Simulation summary

NaSbSeTe (space group No. 160); PBE+D3(BJ) (remark: doubtful: it includes the strain energy of another functional's geometry); formation enthalpy: -0.56 eV per atom
ordered Cd₀.₅Hg₀.₅Se₀.₅Te₀.₅ (space group No. 160), (112̄0)-oriented surface, 6.7 Å thick film; GGA-PBEsol; γ_surf: 0.24 J/m^2
Co3NiHfZrSi4 (space group P2); GGA-PBEsol; cell volume per atom: 13.1 Å³ per atom
ZrGeO₄ (space group No. 119), Nb_Zr, 1-in-5 replacement; LDA (remark: doubtful: the moment doesn't fit the electron count, so bands are partly filled on this k-mesh); calculated width of the largest electronic gap close to E_F: 3.236 eV; calculated electronic gap between occupied and empty levels: 0.000 eV
Si₂CGe (space group No. 160), neutral Ge_Si (next to 4 C), 32-atom cell, chemical potentials of the pure elements; rSCAN (remark: doubtful: it includes the strain energy of another functional's geometry); formation energy E_f: 0.82 eV
ordered Zr₀.₅Ti₀.₅N (space group No. 166), (112̄0)-oriented surface, 7.8 Å thick film; GGA-PBE; WF: 2.89 eV
Mo3ReS8 (space group Cm); PBE+D3(BJ); formation enthalpy: -0.87 eV per atom
WTiO4 (space group I-4m2), (100) surface, 7.7 Å film; LDA; average nearest-neighbour interatomic distance: 1.881 Å; film thickness measured between the outermost atomic centers: 6.651 Å; smallest interatomic separation: 1.783 Å
ZnO, Mg_Zn, doped with 12.5% magnesium; r2SCAN+D4; calculated width of the largest electronic gap close to E_F: 1.560 eV; calculated electronic gap between occupied and empty levels: 1.560 eV [expt.: undoped ZnO (P63mc): band gap 3.37 eV (powder, 10 K, photoluminescence)]
ordered Ga₀.₅Al₀.₅As₀.₅Sb₀.₅ (space group No. 156); LDA; lowest zone-centre optic mode frequency (negative when imaginary): 49.29 cm-1
NbSeTe (space group No. 187), neutral Oᵢ, 24 atoms/cell; PBE+D3(BJ) (remark: doubtful); DOS within ~0.4 eV of E_F: 0.748 states/eV per atom
ordered Sr₀.₂₅Ca₀.₇₅Mg₂ (space group No. 156); GGA-PBE; D_calc: 1.916 g/cm^3; average nearest-neighbour interatomic distance: 3.284 Å; lattice constant a: 6.303 Å; c-axis lattice parameter: 10.13 Å; average nearest-neighbor distance around Ca (CN = 16): 3.709 Å; average nearest-neighbor distance around Sr (CN = 16): 3.731 Å
Sc2InAl2N5 (space group C2/m), (100) surface, 8.8 Å film; LDA (remark: doubtful: it includes the strain energy of another functional's geometry); γ_surf: 3.02 J/m^2
beta-GaSe, two-dimensional (2D) nanosheet, 4L; r2SCAN+D3(BJ); CBM depth below vacuum: 3.90 eV [expt.: GaSe (phase not stated): electron affinity 3.35 eV]
FeCoNi (space group No. 107), (100)-oriented surface, 6.1 Å thick film; MEAM (force field); γ_surf: 2.16 J/m^2
K2PtF6 (space group P-3m1), O substituting for F, 16.7% O; rVV10; calculated width of the largest electronic gap close to E_F: 1.247 eV; calculated electronic gap between occupied and empty levels: 0.207 eV
Fe₂CoNi (space group No. 51); MS2; calculated band gap: 0.00 eV
NiTi (space group P21/m), (010) surface, 9.9 Å film; r2SCAN+rVV10; WF: 4.45 eV
HgZn₅SeTe₅ (space group No. 156), Cu_Zn (site 2 of 5), 1-in-15 replacement; r²SCAN (remark: doubtful: it includes the strain energy of another functional's geometry); ΔE_sub: 1.29 eV
ordered AlP₀.₅Sb₀.₅ (space group No. 160), (112̄0)-oriented surface, 14.4 Å thick film; PET-OMAD-S+D3(BJ) (machine-learned potential); γ_surf: 0.87 J/m^2
Ti3CN2 (space group P-3m1); GGA-PBE; formation enthalpy: -1.48 eV per atom
ordered CsIn₀.₅Al₀.₅Br₀.₅Cl₂.₅ (space group No. 107); GGA-PBEsol; D_calc: 3.616 g/cm^3; average nearest-neighbour interatomic distance: 2.699 Å; lattice constant a: 7.487 Å; c-axis lattice parameter: 10.89 Å; mean nearest-neighbor distance d_NN(Br): 2.566 Å; mean nearest-neighbor distance d_NN(Cl): 2.327 Å
1T-IrTe₂, (101̄0)-oriented surface, 3.4 Å thick film; GGA-PBE; γ_surf: 0.68 J/m^2
MnFe₃ (space group No. 187), (112̄0)-oriented surface, 4.9 Å thick film; MEAM (force field); γ_surf: 2.15 J/m^2